Simulation summary

## PdPt$_3$SiGe$_3$ in Pm
PBEsol results
volume: 16 Å³ per atom

## ordered Ba$_{0.5}$Ca$_{0.5}$NbO$_3$ in P4/mmm, (110) plane strained biaxially by -1.5%
revPBE results
theoretical band gap: 0.0 eV

## tin iron germanide SnFe$_3$Ge$_2$ in P$\bar{6}$m2, AFM, alternating (0001) planes
PBE results
net magnetic moment: 0.0 μB per atom

## yttrium indium nitride YIn$_4$N$_5$ in I4/m
r2SCAN results
lattice constant a: 7.404 Å
lattice constant c: 4.776 Å
density: 7.842 g/cm³
mean distance to the nearest neighbour: 2.289 Å
shortest distance from In to its first shell of neighbours: 2.269 Å
longest distance from In to its first shell of neighbours: 2.389 Å

## copper indium oxide CuInO$_2$ in P4mm, at 4 gigapascals
PBE+D3(BJ) results
remark: doubtful
volume: 12 Å³ per atom
observed: CuInO2 (R-3m) at ambient pressure: volume = 13.60 Å³/atom (diffraction)

## CuAl7 in C2/m, -3.6% biaxial strain in the (001) plane
r2SCAN results
theoretical band gap: 0.0 eV

## Ag6BiSbSe6 in R3, +3% shear strain between [11-20] and [1-100]
PBE results
remark: doubtful
mean electron effective mass: 0.39 electron masses

## PbSiGe$_2$ in P$\bar{4}$m2, -2% axial strain in the [110] direction
SevenNet-0 (machine-learned potential) results
remark: doubtful: it relaxed to a cell whose proportions differ from the given one's by over 8%
volume: 27 Å³ per atom

## strontium aluminum zirconium oxide SrAl$_2$ZrO$_6$ in R32, at 16 gigapascals
revTPSS results
mean electron effective mass: 1.36 electron masses

## ordered W$_{0.5}$Mo$_{0.5}$C in Pmm2
PBE results
volume: 10 Å³ per atom

## indium aluminum selenide InAlSe$_3$ in P6$_3$/mmc
PBEsol results
density: 5.226 g/cm³
mean distance to the nearest neighbour: 2.553 Å
lattice constant a: 4.162 Å
lattice constant c: 16.05 Å
mean distance from the Se site to its first shell of neighbours: 2.475 Å

## La2CoSnO6 in Fm-3m, at 10 GPa
HSE06 results
largest spin moment on one atom: 0.821 μB